tetragonal MgTa2O6 (magnesium ditantalate) (P42/mnm) was studied in HSE, where its theoretical smallest direct gap equals 4.50 eV, its theoretical band gap with SOC equals 4.46 eV, its density ρ equals 7.81 g cm⁻³ and its formation energy ΔEcp relative to the most competing phases equals -37 meV per atom. When it is measured, the optical gap is 4.28 eV (at an unstated temperature, from the absorption edge in transmission, on a single crystal) and the band gap is 4.28 eV (absorption edge in optical transmission).

orthorhombic ordered GeAs0.5P1.5 (Pnma) was studied in r2SCANh, where its theoretical smallest direct gap equals 1.69 eV and its density ρ equals 3.72 g cm⁻³.

LuAgCdSe3 (Imm2) was studied in DD-r2SCANH with spin-orbit coupling, where its offset of the lowest direct gap above the band gap computed with DD-r²SCANH equals 0.29 eV.

Cs2PtC2 (P-3m1) was studied in HSE, where its theoretical smallest direct gap equals 2.00 eV.

orthorhombic BeBrCl (Pmm2) was studied in r2SCAN+rVV10, where its ΔHf equals -1.38 eV per atom.

hexagonal LiCdBO3 (lithium cadmium borate) (P-6) was studied in HSE, where its theoretical smallest direct gap equals 4.26 eV.

Within r²SCAN, orthorhombic Zn3SeS2 (Pmn21) is found to have an electron effective mass for density of states calculations of 0.171 m_e, a minimum directional electron effective mass of 0.175 m_e, a largest principal value of the conduction-band effective mass tensor of 0.177 m_e, a CB to CB+1 separation ΔE at the CBM k-point of 1.24 eV, a hole density-of-states effective mass of 1.341 m_e and a hole effective mass in the lightest direction of 0.218 m_e.

calcite-type GaBO3 (R-3c) was studied in a calculation of effective masses (r2SCAN on HSE06's structure, without spin-orbit coupling), where its hole effective mass in the lightest direction equals 2.02 m_e, its mh* along the heaviest direction equals 3.71 m_e, its splitting between the top two valence bands at the VBM equals 0.26 eV, its r2SCAN minimum direct CB1–CB2 splitting near the CBM equals 2.24 eV and its minimum energy spacing between the highest and second-highest valence bands near the band edge equals 0.00 eV.

cubic La3MgO (Pm-3m) (temperature: 1200) was studied in PET-MAD, by classical dynamics at 300 K, where its linear thermal expansion coefficient at 300 K from molecular dynamics with a universal interatomic potential equals 13.4 10⁻⁶/K.

Within r²SCAN, CaNiIn2 (Cmcm) is found to have a density ρ of 6.40 g cm⁻³, a formation energy ΔEcp relative to the most competing phases of 2 meV per atom, a cohesive energy per atom of 3.33 eV per atom and a DOS at the Fermi level of 0.46 per eV per atom.

orthorhombic ZrMnSi (Pnma) was studied in r²SCAN, where its cell volume per atom equals 16.2 Å^3/atom.

rhombohedral LuAuO2 (R-3m) was studied in G0W0 from r2SCAN (with r2SCAN's spin-orbit coupling added), where its theoretical direct QP gap (G₀W₀+SOC) equals 3.76 eV and its theoretical difference between the direct and fundamental band gaps (G0W0+SOC) equals 0.00 eV.

NaCd3 (Pm-3m) was studied in r²SCAN, where its resistivity ρ at 300 K equals 10.4 micro-ohm cm.

Within r2SCAN+rVV10, Ba2SbCl (R-3m) is found to have a density ρ of 4.60 g cm⁻³, a formation energy ΔEcp relative to the most competing phases of 76 meV per atom and a cohesive energy per atom of 4.07 eV per atom.

KF3 (R-3m) was studied in r2SCAN+rVV10 (remark: without LO-TO splitting), where its highest phonon wavenumber at q = 0 (without LO–TO splitting) equals 481 cm-1.

Within r2SCAN+rVV10, ZnBe3I4Br4 (C2) is found to have an electron effective mass m* of 1.66 m_e.